Calculated properties

Within LAK, monoclinic BiNbO$_4$ (bismuth niobium oxide) [C2/c, No. 15] (remark: doubtful: this method may have relaxed the cell to another structure than the given one) is found to have a calculated minimum direct band gap of 3.736 eV. In experiments on BiNbO4 (P-1), the optical gap is 3.36 eV (at an unstated temperature, by diffuse reflectance, on a polycrystal).